| crystal | symmetry | system | functional | remark | result | lab value |
|---|---|---|---|---|---|---|
| GaAlNBi | Pmm2 | - | LDA | - | avg. Fermi velocity v$_F$ 6.936 10⁵ m/s | - |
| Ag3Sb | P-6m2 | - | AM05 | doubtful | avg. Fermi velocity v$_F$ 9.859 10⁵ m/s | - |
| orthorhombic Hf1 Si2 Ta1 | Cmmm | - | LDA | - | avg. Fermi velocity v$_F$ 5.218 10⁵ m/s | - |
| cubic Co1 Pt1 | Pm$\bar{3}$m | - | GGA-PBEsol | doubtful | avg. Fermi velocity v$_F$ 2.347 10⁵ m/s; spin polarization ratio near the Fermi energy -86.84 % | - |
| orthorhombic S1 Se1 Ti2 | Imm2 | (100) in-plane biaxial strain of +1.5% | LDA | - | avg. Fermi velocity v$_F$ 2.415 10⁵ m/s; strain energy 6.229 meV per atom; mean in-plane stress σ$_∥$ (positive = tensile) 4.467 GPa | - |
| cubic Mn$_3$Ga | Fm$\bar{3}$m | (001) in-plane biaxial strain of -0.5% | GGA-PBE | not the ground state | avg. Fermi velocity v$_F$ 1.493 10⁵ m/s; maximum spin magnetic moment on a single atom 1.320 μ_B; strain energy 0.166 meV per atom; mean in-plane stress σ$_∥$ (positive = tensile) -0.371 GPa | unstrained Mn3Ga (I4/mmm): ordered moment = 3 μB (powder, for Mn, neutron diffraction) |
| orthorhombic Ca1 Cu1 O1 S1 | Pmmm | - | LDA | - | avg. Fermi velocity v$_F$ 5.868 10⁵ m/s | - |
| trigonal Cd1 Ni1 O2 | P3m1 | at the lattice parameters of CdZnO$_2$ | LDA | - | avg. Fermi velocity v$_F$ 1.672 10⁵ m/s; maximum spin magnetic moment on a single atom 1.432 μ_B | - |
| tetragonal Cu2 Ni1 | I4/mmm | - | GGA-PBEsol | - | avg. Fermi velocity v$_F$ 4.686 10⁵ m/s; free-carrier plasma energy averaged over all directions 6.317 eV; free-carrier plasma energy in the ab plane 6.455 eV; ħω_p,c 6.030 eV; directionally averaged resistivity–mean free path product 6.759 10⁻¹⁶ Ω m²; basal-plane resistivity scaling figure of merit (ρ$_{0λ}$) 6.135 10⁻¹⁶ Ω m² | - |
| FePtGa2 | P4/mmm | - | GGA-PBEsol | - | avg. Fermi velocity v$_F$ 4.726 10⁵ m/s | - |
| tetragonal C1 N1 Nb2 | P4/mmm | applied [001]–[110] shear of +3% | r²SCAN | - | avg. Fermi velocity v$_F$ 7.936 10⁵ m/s; strain energy 4.328 meV per atom; shearing stress (τ) 4.319 GPa | - |
| tetragonal Ga3 Ta1 | I4/mmm | - | MS2 | doubtful | avg. Fermi velocity v$_F$ 3.795 10⁵ m/s | - |
| L10 NiCu | - | - | r²SCAN | - | avg. Fermi velocity v$_F$ 3.224 10⁵ m/s | - |
| B2 MgPd | - | - | rVV10 | doubtful | avg. Fermi velocity v$_F$ 6.234 10⁵ m/s | - |
| HfN | F-43m | - | GGA-PBEsol | doubtful | avg. Fermi velocity v$_F$ 7.456 10⁵ m/s | - |
| cubic Co1 Fe1 | Pm$\bar{3}$m | at the lattice parameters of FePd | r²SCAN | doubtful | avg. Fermi velocity v$_F$ 7.586 10⁵ m/s; spin polarization ratio near the Fermi energy 27.59 % | - |